First-principles data

Within HSE06@PBE, Al3InP2As2 [Pmm2] (at 1.5 GPa) is found to have a calculated electronic band gap of 1.76 eV. Within r²SCAN, PtAg6CuAl8 [Pmmm] (remark: doubtful: it includes the strain energy of another functional's geometry) is found to have a ΔHf of -0.12 eV atom⁻¹. Within r²SCAN, Zn3FeO4 [Pmn21] is found to have a net magnetic moment μ of 0.51 μ_B/atom. ZnInNaO2 [I4mm] (at 7.5 GPa) was studied in PBEsol, where its a-axis length equals 3.354 Å, its lattice constant c equals 11.45 Å, its density equals 6.064 g/cm^3, its mean NN distance equals 1.965 Å and its average In-site bond length (5 nearest neighbors) equals 2.327 Å. SnCrLa3O8 [Cmcm] was studied in PBE+U, where its volume per atom equals 16.1 Å³ per atom. Zn2MgO3 [I-4m2] (ε_biax = -2.4% in the (001) plane) was studied in PBEsol (remark: without LO-TO splitting), where its highest-frequency Γ mode without LO–TO splitting equals 602 cm⁻¹. GeSnO4 [F-43m] was studied in BLYP, where its calculated lowest direct band-gap energy E_dir equals 1.794 eV. Experimentally, Sn3Th5 (P63/mcm) has a volume of 30.53 Å³/atom (diffraction). Sn3Th5 [P63/mcm] was studied in SevenNet-l3i5 (machine-learned potential), where its volume per atom equals 31.1 Å³ per atom. Within PET-OMat-S (machine-learned potential), AlFe6SbN2 [Fm-3m] is found to have a compression modulus of 98 GPa. Within PBE, γ-titanium monohydride [P42/mmc] (ε_biax = +1.5% in the (001) plane) is found to have an a-axis length of 2.993 Å, a lattice constant c of 4.536 Å, a density of 3.995 g/cm^3, a mean NN distance of 1.878 Å, a shortest center-to-vertex distance in the Ti coordination polyhedron of 1.878 Å and a longest Ti–X distance (X = first-shell neighbor) of 1.878 Å. Within PBE, hafnium monocarbide (HfC) [P63/mmc] (lattice fixed to that of HfN) (remark: doubtful) is found to have a mean Fermi speed of 4.632 10⁵ m/s. Within PBE, TiWO4 [Imm2] (ε_biax = +3.6% in the (001) plane) is found to have a calculated electronic band gap of 0.00 eV.